First-principles data

The (010) surface of Tl4SSe (C2/m) (4.4 Å film) was studied in PBEsol, where its theoretical smallest direct gap equals 0.911 eV. an ordered Hg0.5Zn0.5Se(010) slab (Cm, No. 8) (slab thickness = 6.2 Å) was studied in HSE06, where its theoretical smallest direct gap equals 2.003 eV. Within sX-LDA, fergusonite LuNbO4 (C2/c, No. 15) is found to have a theoretical smallest direct gap of 5.253 eV. an Al2NP(010) slab (Cm, No. 8) (slab thickness = 5.2 Å) was studied in LDA, where its theoretical smallest direct gap equals 0.957 eV. Within HSE06, a Rb2UO4(100) slab (I4/mmm, No. 139) (slab thickness = 8.7 Å) is found to have a theoretical smallest direct gap of 3.394 eV. Within HSE06, Cd3Zn2S2Te3 (R3m) is found to have a theoretical smallest direct gap of 0.799 eV. a MgZn2O3(11-20) slab (P-3m1, No. 164) (slab thickness = 9.0 Å) was studied in r²SCAN+D3(BJ)-ATM, where its theoretical smallest direct gap equals 1.258 eV. In experiments on MgZn2O3 (alloy, P63mc), the band gap is 3.99 eV (film, optical transmission). BaI4 (P-1, No. 2) was studied in MS1, where its theoretical smallest direct gap equals 1.982 eV. InSbSTe2 (Pm, No. 6) was studied in HSE06+D3, where its theoretical smallest direct gap equals 0.866 eV. an YScCSe(11-20) slab (P63mc, No. 186) (slab thickness = 3.6 Å) was studied in PBEsol, where its theoretical smallest direct gap equals 1.382 eV. The (110) surface of MgHfPt2Sb2 (I-42d) (4.5 Å film) was studied in HSE06, where its theoretical smallest direct gap equals 0.523 eV. The (010) surface of In2F3 (C2/m) (8.6 Å film) was studied in PBEsol, where its theoretical smallest direct gap equals 1.718 eV. Within r2SCAN, ordered Cd0.4Zn0.6S0.4Te0.6 (R3m, No. 160) is found to have a theoretical smallest direct gap of 0.504 eV. an Y2HfO5(001) slab (Cmcm, No. 63) (slab thickness = 5.4 Å) was studied in HSE06@PBE, where its theoretical smallest direct gap equals 4.172 eV. a Sc2S3(010) slab (Fddd, No. 70) (slab thickness = 7.7 Å) was studied in LDA, where its theoretical smallest direct gap equals 1.038 eV. Experimentally, bulk Sc2S3 (Fddd) has a band gap of 2.8 eV. Within r2SCAN, GeS2 (Fdd2, No. 43) is found to have a theoretical smallest direct gap of 2.886 eV. ordered CdS0.2Se0.8 (I-4, No. 82) was studied in vdW-DF2, where its theoretical smallest direct gap equals 0.641 eV. Within r²SCAN+D3(BJ), an ultrathin sheet of Te2As2S (P-1, No. 2) (1L) is found to have a theoretical smallest direct gap of 0.672 eV. ordered In0.8Ga0.2As0.4Sb0.6 (Imm2, No. 44) was studied in mTASK, where its theoretical smallest direct gap equals 0.175 eV. a CsScCdCl6(11-20) slab (P312, No. 149) (slab thickness = 13.3 Å) was studied in HSE06, where its theoretical smallest direct gap equals 4.918 eV. an ordered Hg0.5Zn0.5S(100) slab (Pmn21, No. 31) (slab thickness = 9.8 Å) was studied in r2SCAN, where its theoretical smallest direct gap equals 1.603 eV. an alpha-CsReO4(001) slab (I41/amd, No. 141) (slab thickness = 14.7 Å) was studied in TPSS, where its theoretical smallest direct gap equals 4.330 eV. RbInP (C2/m) was studied in HSE06, where its theoretical smallest direct gap equals 1.590 eV and its directionally averaged hole effective mass (harmonic mean) equals 0.495 m_0. Within sX-LDA, ordered BeHg0.5Zn1.5S3 (C2, No. 5) is found to have a theoretical smallest direct gap of 2.809 eV. A sheet of SnZrO3 (R-3) (1 layer) was studied in HSE06, where its theoretical smallest direct gap equals 4.423 eV. K2CdSnS4 (I-42m, No. 121) was studied in HSE06, where its theoretical smallest direct gap equals 3.310 eV. Within HSE06, a SrAuAs(110) slab (I41md, No. 109) (slab thickness = 12.4 Å) is found to have a theoretical smallest direct gap of 0.622 eV. Within PBEsol, ordered CaS0.8Se0.2 (C2/m, No. 12) is found to have a theoretical smallest direct gap of 2.534 eV. The (100) surface of Fr2RbNbTe4 (I-42m) (9.2 Å film) was studied in HSE06 (remark: doubtful: the cells may differ in a second way, such as a distortion that only some of them made, so their differences needn't come from the stated change), where its theoretical smallest direct gap equals 1.933 eV. Within HSE06, the (010) surface of CuGeSiP3 (Cm) (7.5 Å film) is found to have a theoretical smallest direct gap of 0.599 eV. an ordered In0.8Al0.2P0.6Sb0.4(100) slab (I-4m2, No. 119) (slab thickness = 4.3 Å) was studied in r2SCAN, where its theoretical smallest direct gap equals 1.203 eV. a B4PAsSb2(11-20) slab (R3m, No. 160) (slab thickness = 7.0 Å) was studied in r2SCAN, where its theoretical smallest direct gap equals 0.883 eV.